Computed values

According to DFT (PBE), PtCdC2 (space group P4/nmm) (at 15 GPa) (remark: doubtful) has a unit cell dimension c of 6.975 Å, a shortest Cd–neighbor distance in the first coordination shell of 2.158 Å and a longest Cd bond length in the first coordination shell of 2.158 Å.

At the DFT (PBEsol) level, Be₃B₂O₆ (space group P4₂/mnm) (-3% [100] uniaxial strain) shows a unit cell dimension c of 8.078 Å, a volumetric mass density of 3.198 g cm⁻³, a mean nearest-neighbour distance of 1.526 Å, a shortest O–neighbor distance in the first coordination shell of 1.454 Å, a longest O bond length in the first coordination shell of 1.479 Å and a mean lateral strain ε_lat of 0.946 %.

At the DFT (PBE) level, La₂PbSnO₆ (space group R-3) (+2.4% [11-20] uniaxial strain) shows a unit cell dimension c of 14.78 Å, a volumetric mass density of 6.954 g cm⁻³, a mean nearest-neighbour distance of 2.205 Å, a shortest La–neighbor distance in the first coordination shell of 2.351 Å, a longest La bond length in the first coordination shell of 2.620 Å and a mean lateral strain ε_lat of -0.768 %.

According to DFT (PBEsol), HfZrNi₆ (space group P-6m2) ((10-10) plane strained biaxially by -0.5%) has a unit cell dimension c of 4.220 Å, a volumetric mass density of 10.39 g cm⁻³, a mean nearest-neighbour distance of 2.483 Å, a shortest Zr–neighbor distance in the first coordination shell of 2.597 Å, a longest Zr bond length in the first coordination shell of 2.652 Å and an out-of-plane strain normal to (10-10) of 0.426 %.

According to DFT-LDA, Sr2MnCoO6 (space group P4/mmm) (-1.6% biaxial strain in the (100) plane) has a unit cell dimension c of 7.431 Å, a volumetric mass density of 6.241 g cm⁻³, a mean nearest-neighbour distance of 1.994 Å, a shortest Mn–neighbor distance in the first coordination shell of 1.828 Å, a longest Mn bond length in the first coordination shell of 1.886 Å and an out-of-plane strain normal to (100) of 1.542 %.

At the DFT (PBEsol) level, GaAl₇P₈ (space group R3m) ((11-20) plane strained biaxially by -1%) shows a unit cell dimension c of 74.98 Å, a volumetric mass density of 2.607 g cm⁻³, a mean nearest-neighbour distance of 2.351 Å, a shortest Al–neighbor distance in the first coordination shell of 2.350 Å, a longest Al bond length in the first coordination shell of 2.363 Å and an out-of-plane strain normal to (11-20) of 0.675 %.

According to DFT (PBEsol), LiOsO3 (space group R-3c) (+3% biaxial strain in the (10-10) plane) has a unit cell dimension c of 13.40 Å, a volumetric mass density of 8.081 g cm⁻³, a mean nearest-neighbour distance of 1.932 Å, a shortest Li–neighbor distance in the first coordination shell of 1.927 Å, a longest Li bond length in the first coordination shell of 1.955 Å and an out-of-plane strain normal to (10-10) of -2.619 %. In experiments on unstrained LiOsO3 (R-3c), a = 5.064, c = 13.211 Å (300 K, neutron powder diffraction).

At the DFT (PBEsol) level, Ti₂CoCu (space group P4/mmm) (+1% [100] uniaxial strain) shows a unit cell dimension c of 2.915 Å, a volumetric mass density of 6.809 g cm⁻³, a mean nearest-neighbour distance of 2.578 Å, a shortest Ti–neighbor distance in the first coordination shell of 2.578 Å, a longest Ti bond length in the first coordination shell of 2.594 Å and a mean lateral strain ε_lat of -0.377 %.